Co (space group Fm-3m) by r2SCAN+rVV10 => density of electronic states g(E) within roughly 0.2 eV on either side of the Fermi level 0.644 states/eV per atom, mean magnitude of the group velocity on the Fermi surface 5.488 10⁵ m/s, spin polarisation near the Fermi level -59.64 %, maximum local spin moment 1.972 μB [measured: Co (cubic close-packed (fcc), nanocrystalline, Fm-3m): ordered moment = 1.8 μB (film, 21.6 nm, for Co, 300 K, SQUID magnetometry)]
Pt1 Se2 Te2 Ti1 (space group Pm), isolated sheet, 1 monolayer by r2SCAN+rVV10 => density of electronic states g(E) within roughly 0.2 eV on either side of the Fermi level 0.260 states/eV per atom
Al2 N1 P1 (10-10) (space group R-3m), 4.5 Å thick by PBEsol (remark: doubtful) => density of electronic states g(E) within roughly 0.2 eV on either side of the Fermi level 0.202 states/eV per atom
potassium hexafluororhodate(IV), (10-10) thin film, approximately 10 Å thick by PBEsol => density of electronic states g(E) within roughly 0.2 eV on either side of the Fermi level 0.816 states/eV per atom, spin polarisation near the Fermi level -98.00 %, maximum local spin moment 0.524 μB
Mo1 N1 W1 (space group Imma) by PBE => density of electronic states g(E) within roughly 0.2 eV on either side of the Fermi level 0.500 states/eV per atom
PtNiAl2 (space group P21), (100) surface, 4.7 Å film by PBEsol => density of electronic states g(E) within roughly 0.2 eV on either side of the Fermi level 0.562 states/eV per atom
silver, (0001) thin film, approximately 7 Å thick, with Cu on the outermost Ag sites by PBEsol (remark: doubtful) => density of electronic states g(E) within roughly 0.2 eV on either side of the Fermi level 0.351 states/eV per atom
fluorite-type nickel disilicide by PW91 => density of electronic states g(E) within roughly 0.2 eV on either side of the Fermi level 0.290 states/eV per atom, mean magnitude of the group velocity on the Fermi surface 6.593 10⁵ m/s
tetragonal WSi2 (space group I4/mmm), (110) surface, 9.0 Å film by PBEsol => density of electronic states g(E) within roughly 0.2 eV on either side of the Fermi level 0.466 states/eV per atom
CrAlB3 (space group Cm) by LDA (remark: doubtful) => density of electronic states g(E) within roughly 0.2 eV on either side of the Fermi level 0.165 states/eV per atom
hcp lithium metal (0001), 5.1 Å thick by PBEsol => density of electronic states g(E) within roughly 0.2 eV on either side of the Fermi level 0.536 states/eV per atom
Sb2InP3 (space group P-6m2), (11-20) surface, 6.9 Å film by PBEsol (remark: doubtful) => density of electronic states g(E) within roughly 0.2 eV on either side of the Fermi level 0.301 states/eV per atom